L21 Ni2MnIn was studied in vdW-DF3-opt2, where its average volume per atom equals 14 Å³/atom. In the lab, it shows a volume of 14.01 Å³/atom (diffraction).